First-principles data

the Cd3MgY8Se16 (110) surface (P-4m2) was studied in r2SCAN+rVV10 (remark: may be polar), where its surface energy per unit area equals 0.8 J/m2. Within r2SCAN+rVV10, AgNaF4 (Cmc2_1) is found to have an atomic volume of 13 Å³ per atom. In the lab, AgNaF4 (I4/mcm) shows a volume of 13.50 Å³/atom (diffraction). In2BiO3ClF2 (Pbcm) was studied in r2SCAN+rVV10, where its volumetric mass density equals 7.10 g/cm³, its formation energy with respect to competing phases equals 28 meV/atom and its cohesive energy of the solid equals 4.21 eV/atom. Th3N4 (R-3m) was studied in r2SCAN+rVV10, where its G equals 55 GPa and its E equals 147 GPa. Cr3Sc2O12 (R-3) was studied in HSE06, where its calculated smallest direct gap equals 3.79 eV. Within r2SCAN+rVV10, W2PaBaN6 (P4/mmm) is found to have a volumetric mass density of 8.99 g/cm³, a formation energy with respect to competing phases of -51 meV/atom, a cohesive energy of the solid of 6.63 eV/atom and a total density of states (TDOS) at EF of 0.28 per eV per atom. Within PBEsol, the (001) surface of Hf2Sb (I4/mmm) is found to have a surface energy per unit area of 1.4 J/m2. Hf4AlN2 (Cmcm) was studied in r2SCAN+rVV10, where its volumetric mass density equals 12.17 g/cm³, its formation energy with respect to competing phases equals 72 meV/atom, its cohesive energy of the solid equals 7.00 eV/atom and its total density of states (TDOS) at EF equals 0.35 per eV per atom.